Computed values

vdW-DF2 run on LaAgOSe in P4/nmm, (100) surface, 4.1 Å film finished: theoretical band-gap energy = 0.93 eV
optB88-vdW run on Ti5Cu intermetallic in Cmmm, (100) slab, film 4.0 angstroms in thickness finished: theoretical band-gap energy = 0.00 eV
hybrid DFT (HSE06) run on rubidium lithium chromium bromide Rb2LiCrBr6 in P-3m1, (10-10) slab, film 18.9 angstroms in thickness finished: theoretical band-gap energy = 3.09 eV
MS-PBEl run on YbAuIn2 intermetallic in Cmcm, (001) slab, film 15.0 angstroms in thickness (remark: 4f levels left out) finished: theoretical band-gap energy = 0.00 eV
HISS+SOC run on cesium gold selenide CsAuSe3 in C2/c, (001) slab, film 7.1 angstroms in thickness finished: theoretical band-gap energy = 2.73 eV
SCAN+rVV10 run on potassium sodium carbide KNaC2 in Pnma, (010) slab, film 8.2 angstroms in thickness finished: theoretical band-gap energy = 4.00 eV
DFT (LDA) run on Sc2Pd3Au4 in C2/m finished: theoretical band-gap energy = 0.00 eV
DFT (PBEsol) run on C11b Ti2Pd (101), film 11.8 angstroms in thickness finished: theoretical band-gap energy = 0.00 eV
BLYP run on Ca4GeS5, slab model of the (100) surface, roughly 9 angstroms thick, using the ordered phase's crystallographic axes finished: theoretical band-gap energy = 2.30 eV
hybrid DFT (HSE06) run on strontium nickel fluoride SrNiF4, slab model of the (010) surface, film thickness ~7 Å, plane indexed on the ordered lattice, H replacing the outermost F atoms finished: theoretical band-gap energy = 3.91 eV
WC run on CaPdPtAu4 intermetallic in I-4m2 finished: theoretical band-gap energy = 0.00 eV
vdW-DF-cx run on β-PtAl (110), film 8.6 angstroms in thickness finished: theoretical band-gap energy = 0.00 eV; vs experiment: bulk PtAl (cubic chiral B20 (FeSi type), P213): band gap 0 eV (metallic, no gap)
HSE06+D3 run on Hf3S3Se2Te in Cm finished: theoretical band-gap energy = 0.61 eV
DFT (LDA) run on cesium rubidium platinum carbide CsRbPtC2 in P3m1 finished: theoretical band-gap energy = 1.18 eV
HSE06@PBE run on magnesium indium bromide MgInBr3 in Pnma, (001) slab, film 15.1 angstroms in thickness finished: theoretical band-gap energy = 2.62 eV
HSEsol run on Sc4PS4 (110) in I4/m, film 17.3 angstroms in thickness finished: theoretical band-gap energy = 0.00 eV
hybrid DFT (HSE06) run on strontium magnesium tin silicide SrMg2SnSi in I4mm, (100) slab, film 9.2 angstroms in thickness finished: theoretical band-gap energy = 0.00 eV
DFT (r2SCAN) run on nickel selenide NiSe in P-3m1, nanosheet, thickness of 2 layers finished: theoretical band-gap energy = 0.00 eV
TASK run on magnesium vanadium oxide Mg3V2O8 in R-3m, (0001) slab, film 9.1 angstroms in thickness finished: theoretical band-gap energy = 1.90 eV; vs experiment: bulk Mg3V2O8 (Cmce): optical gap 3.85 eV (fundamental absorption boundary, optical absorption)
PBEsol0 run on K2NiF4-type Sr2SnO4 in I4/mmm finished: theoretical band-gap energy = 5.15 eV; vs experiment: Sr2SnO4 (Cmce): optical gap 4.6 eV (roughly, at an unstated temperature, by optical absorption)
r2SCAN+SOC run on Ti5Rh4Pt in P4/mmm, (101) surface, 5.7 Å film finished: theoretical band-gap energy = 0.00 eV
hybrid DFT (HSE06) run on FrKI2 in R-3m finished: theoretical band-gap energy = 4.56 eV
HSE06+D3(BJ) run on niobium tin platinum sulfide NbSn2PtS8 in P2/m, nanosheet, thickness of 2 layers finished: theoretical band-gap energy = 0.00 eV
DFT (PBEsol) run on In5N3As2 in R-3m, (11-20) surface, 6.9 Å film finished: theoretical band-gap energy = 0.00 eV
HISS+SOC run on CaInBr3, (010) film, about 14 Å thick finished: theoretical band-gap energy = 3.52 eV
DD-PBE0 run on antifluorite Mg2C finished: theoretical band-gap energy = 1.39 eV
hybrid DFT (HSE06) run on beryllium silver tin telluride BeAg2SnTe4 in I-42m, (100) slab, film 12.1 angstroms in thickness finished: theoretical band-gap energy = 1.14 eV
hybrid DFT (HSE06) run on Ta5Mo4 intermetallic in I4/mmm, (100) slab, film 4.8 angstroms in thickness finished: theoretical band-gap energy = 0.00 eV
DFT (LDA) run on RbAuSeS2 in C2/c finished: theoretical band-gap energy = 1.57 eV
hybrid DFT (HSE06) run on lanthanum tantalum oxide LaTaO4 in I4_1/a finished: theoretical band-gap energy = 6.35 eV
HLE17 run on strontium technetium oxide Sr2TcO4 in I4/mmm, (001) slab, film 19.2 angstroms in thickness finished: theoretical band-gap energy = 0.00 eV
WC run on Y4S3O4 in Amm2 finished: theoretical band-gap energy = 1.99 eV